First-principles data

Formula  Space group  Case  expt.  Method  Remark  Result
Zr₃Te  #123  Se_Te center, substitution level 1/8  -  r2SCAN+SOC  -  substitution energy -0.24 eV
BaCaSi(1 0 0) surface  #62  16.9 Å thin film  -  PBEsol  -  electron affinity 3.63 eV
AlPtPd₂  #12  -  -  HSE06  -  computed band gap 0.00 eV
Sc3GaCN  P-3m1  Zn substituting for Ga, 1 in 6  -  r2SCAN+D3(BJ)  -  substitution energy 0.79 eV
YbZn11  I41/amd  neutral Yb-on-Zn antisite (site 1 of 3), 24-atom cell, Yb-rich  -  SevenNet-l3i5 (machine-learned potential)  -  defect formation energy -0.60 eV
manganese disulphide (MnS₂)  #166  2D form, 2 layers thick  bulk MnS2 (Pa-3): band gap 2.0 eV (approximate value quoted from Zhou et al.)  vdW-DF2  -  computed band gap 0.00 eV
CuCd₂GaS₄  #8  Cd_Ga⁰ center, simulation box of 32 atoms  -  LDA  doubtful  net spin moment of the cell 0.004 μB; largest spin moment on one atom 0.001 μB
PdNiZn₅  #123  -  -  r2SCAN  -  density of states within about 0.4 eV of the Fermi level 0.342 states/eV per atom